Compound  Symmetry  Case  Functional  Remark  Volume per atom [A^3/atom]  experiment
Nb4SiCN2  C2/m  -  PBE  -  13.6  -
Ba2FeMoSe6  #87  at 6 GPa  PBEsol  doubtful  22.4  -
monoclinic tungsten(VI) oxide  #14  -  PBEsol  -  13.7  volume 13.22 Å³/atom (diffraction)
Hf2ZrTiO8  #25  -1% biaxial strain in the (001) plane  PBEsol  -  19.3  -
NaYZr2O6  #38  at 1.5 GPa  PET-OMat-S (machine-learned potential)  -  14.1  -
Ge5Se2Te3  R-3m  at 1.5 GPa  PBEsol  -  23.4  -
TiTa5Ru6  P2/m  at 12 GPa  PBE  -  15.1  -
BaAgBi  #194  -  r2SCAN  -  33.5  volume 32.17 Å³/atom (293 K, diffraction)
rhombohedral lanthanum gallate  #167  -  revPBE  -  12.4  volume 11.91 Å³/atom (diffraction)
Ta3SiC4  #215  -  PBE  -  13.2  -
Hf2SnGeO8  #71  +1% biaxial strain in the (100) plane  PET-OMAD-S+D3(BJ) (machine-learned potential)  -  11.6  -
cinnabar-type mercuric selenide  -  -  PBE+D3(BJ)  -  25.9  HgSe (F-43m): volume 28.15 Å³/atom (diffraction)
TiHfCN  P3m1  -  PET-OMat-S (machine-learned potential)  -  11.5  -
B32 LiGa  -  -  PBEsol+D3(BJ)  -  14.0  volume 14.67 Å³/atom (diffraction)
ordered PbTe0.25Se0.75  #221  -2.4% uniaxial strain along [111]  GFN1-xTB (tight binding)  -  27.1  -
InAgP2O6  #5  -  PBE+D3(BJ)  -  13.1  -
SnTiSe4  I-4  -  r2SCAN  -  30.4  -
Al2TeSe  P-6m2  -  r²SCAN+D4  -  28.3  -
MoSn3S8  #166  -  PBE  -  24.1  -
Ba3ZrTi2O9  #25  at 10 GPa  SevenNet-l3i5 (machine-learned potential)  -  13.3  -
MnNiC2O6  R-3  -  PBEsol  -  9.3  -
ordered Ta0.5Nb0.5Mo  #10  +2.4% uniaxial strain along [100]  PBEsol  -  16.4  -
PdNiTl  #62  -  PBE  -  16.4  -
bismuth antimonide (BiSb)  #160  -  rSCAN  -  34.3  -
Na2PtH6  #225  +3% biaxial strain in the (001) plane  PBEsol  -  10.9  -
ordered Cd0.25Zn0.75  #25  -  PBE  -  17.3  -
MnCoPtNi  #47  -  PBEsol  -  11.9  -
Nb3Mo3PtAl  #25  -1.5% biaxial strain in the (100) plane  PBEsol  -  15.6  -
AgCuAl  #44  +3% uniaxial strain along [001]  MACE-MPA-0 (machine-learned potential)  -  14.7  -
TiTa2NbO8  #65  -  PBE  -  11.8  -
In2Ga2AlN5  R-3m  -  PBEsol  -  10.4  -
HfZrCN  #156  +2.4% uniaxial strain along [1-100]  optB88-vdW  -  12.5  -